At the HSE12 level, CuYSi in P4/nmm shows a DOS near EF (about ±0.2 eV) of 0.204 states/eV per atom. At the SCAN+rVV10 level, C10H16N2O3Se4 in C2/c shows a calculated E_gap of 2.70 eV. According to optB88-vdW, SbS in P-3m1 (remark: doubtful: it includes the strain energy of another functional's geometry) has a formation energy of -0.29 eV per atom. According to DFT-r2SCAN, Cu3Ni4Co in P2/m has a DOS near EF (about ±0.2 eV) of 0.846 states/eV per atom, a spin polarization around the Fermi energy of -60.46 % and a largest atomic spin magnetic moment of 1.997 μB. According to DFT-r2SCAN, Bi5InEu2 in I4/mmm (remark: not the ground state) has a magnetic moment of 1.72 μ_B/atom. According to DFT-PBEsol, SnHg4S4Te in R3m has a formation energy of -0.12 eV per atom. At the MACE-MPA-0 (machine-learned potential) level, PdNi2Co in P4/mmm ((001) in-plane biaxial strain of +1%) shows an atomic volume of 12.3 Å³/atom. According to HLE16, C6Cl2N2S4 in P2_1/c ((001) in-plane biaxial strain of -1.2%) has a calculated E_gap of 1.10 eV. At the DFT-PBEsol level, AlGa5P4As2 in Cm shows a direction-averaged hole mass mh (harmonic mean) of 0.196 m0. According to HSE06+D3(BJ), Nb2Se5 in Pmmn has a formation energy of -0.39 eV per atom. At the PBEsol+D3(BJ) level, beta-indium monoselenide in P6_3/mmc ([1-100], [11-20] shear strain component = +2.4%) shows a calculated E_gap of 0.39 eV. Experiment gives unstrained InSe (P63/mmc) a band gap of 1.28 eV. At the PET-OMAD-S (machine-learned potential) level, Mg3Y4Sn in R-3m (-1.6% uniaxial strain along [11-20]) shows an atomic volume of 25.8 Å³/atom. According to PBE0+SOC, AuPbF5 in P-1 has a θD from elastic constants of 135.2 K. According to DFT-r2SCAN, Al6PtCu3Ru2 in P4/mmm has a DOS near EF (about ±0.4 eV) of 0.261 states/eV per atom, a Hill shear modulus of 76.36 GPa, a Young's modulus (Voigt–Reuss–Hill average) of 199.2 GPa, an elastic modulus C11 of 239.4 GPa, an elastic modulus C12 of 127.7 GPa and an elastic modulus C13 of 144.0 GPa. At the PBE0 level, cesium hexachloroantimonate (CsSbCl6) in R-3m shows a calculated minimum direct band gap of 4.028 eV. According to DFT-HSE06, CsYO2 in P6_3/mmc has an atomic volume of 20.5 Å³/atom.